Computed values

Br3Cl5NaNb (P1) by r2SCAN meta-GGA -> high-frequency relative permittivity 4.02
Li2MgHg (F-43m) by r2SCAN meta-GGA -> mass density 5.43 g/cm3, energy above the convex hull of competing phases 6 meV/atom, cohesive energy E_c 1.63 eV per atom, DOS(E_F) 0.33 per eV per atom
MnMoRh2 (Pmma) by r2SCAN meta-GGA -> largest local moment 3.75 μB, saturation magnetization 0.00 T, magnitude of the spin polarisation of the Fermi-level density of states 0.0 %, energy advantage of parallel spin alignment over the best alternative arrangement -158 meV per magnetic atom
γ-InSe (R3m) by r2SCAN+rVV10 -> highest hole effective mass in any crystal direction 1.65 mₑ, splitting between the top two valence bands at the VBM 1.22 eV, minimum energy separation to the next conduction band for states near the CBM 1.64 eV, smallest energy separation to the next band among states near the valence band maximum 1.12 eV, absolute CBM offset between spin channels 0.00 eV, splitting between the spin-up and spin-down valence band maxima 0.00 eV; vs experiment: hole mass = 0.17 m_e (gamma-rhombohedral, along c, quoted measured value from earlier work)
In2Sc3Se4 (P-3m1) by r2SCAN+rVV10 -> spectral width of the hyperbolic region 0.00 eV, chroma 4, L* colour parameter 62, color coordinate a* 1, b* (yellowness/blueness) -4, smallest principal plasma frequency ħω_p 1.39 eV
Nb3B2 (P4/mbm) by r2SCAN meta-GGA -> spectral width of the hyperbolic region 0.00 eV, L* colour parameter 78, smallest principal plasma frequency ħω_p 4.25 eV, Q_LSP (−ε′/ε″) at 633 nm 0.00
Hf2Hg (I4/mmm) by r2SCAN meta-GGA -> r2SCAN resistivity of a square wire of width 8 nm at 300 K 57.0 μΩ cm
chalcopyrite GeSb2Zn by r2SCAN+rVV10 -> formation enthalpy -0.03 eV per atom
4H-lead diiodide by a model fitted to full electron-phonon transport (PBEsol, on bands fitted to HSE06's, with spin-orbit coupling) -> n-type PF_max (averaged over directions, model fitted to full electron-phonon matrix elements) 3.1 μW/(cm K²)
Cl6HgPd (P-31c) by r2SCAN+rVV10 -> formation enthalpy -0.64 eV per atom
K2NiF4-type Cs2CdCl4 (I4/mmm) by r2SCAN+rVV10 with independent particles and HSE06's gap, where absorption reaches 1 per μm (remark: by direct transitions alone, 0.54 eV above the indirect gap) -> photon energy at α = 1 × 10⁴ cm⁻¹ 5.09 eV
GeMoSi (P4/nmm) by DFT (PBEsol) -> ρ(300 K) for 8 nm × 8 nm wire 31.1 μΩ cm
h-magnesia by a calculation of effective masses (r2SCAN on HSE06's structure, without spin-orbit coupling) -> hole effective mass in the lightest direction 0.53 mₑ, highest hole effective mass in any crystal direction 2.19 mₑ, splitting between the top two valence bands at the VBM 0.84 eV, minimum energy separation to the next conduction band for states near the CBM 5.00 eV, smallest energy separation to the next band among states near the valence band maximum 0.68 eV
Pr2Sn2O7 (Fd-3m) by r2SCAN meta-GGA -> formation enthalpy -2.77 eV per atom
AlBaGeH (P3m1), temperature: 300, bands: hse06, carriers: holes, doping: 19 by perturbation theory (r2SCAN) -> high-frequency dielectric constant used as input to AMSET 12.4
BCo2LaSi (I4mm) by r2SCAN meta-GGA -> formation enthalpy -0.49 eV per atom
La2PbS4 (P222_1) by HSE06 with spin-orbit coupling -> difference between the direct and fundamental band gaps (HSE06+SOC) 0.20 eV, decrease in the HSE06 bandgap on including SOC 0.25 eV
MgRhSi (Pnma) by DFT (PBEsol) -> mean atomic volume 15.2 A^3/atom
Cl3HSTl4 (R3m) by DD-r2SCANH with spin-orbit coupling -> lowest direct band-to-band transition energy minus band gap in DD-r2SCANH 0.04 eV
orthorhombic palladium disulfide by r2SCAN+rVV10 -> mass density 4.95 g/cm3, energy above the convex hull of competing phases -30 meV/atom, cohesive energy E_c 3.88 eV per atom; vs experiment: density = 4.91 g/cm³
AlB2BiO6 (C2) by r2SCAN+D3 -> net spin moment 0.00 Bohr magnetons per atom
tantalum monohydride (TaH) (P4/nmm) by r2SCAN meta-GGA -> mass density 14.76 g/cm3, energy above the convex hull of competing phases 20 meV/atom, cohesive energy E_c 5.34 eV per atom, DOS(E_F) 0.17 per eV per atom; vs experiment: TaH (phase not stated): density = 15.1 g/cm³ (given as specific gravity)
AsI2Sn2 (P-3m1) by isotropic Eliashberg theory in PBEsol -> superconducting transition temperature from isotropic Eliashberg theory 3.5 K
GaInTe2 (Pm) by HSE06+D3 -> calculated E_g 0.81 eV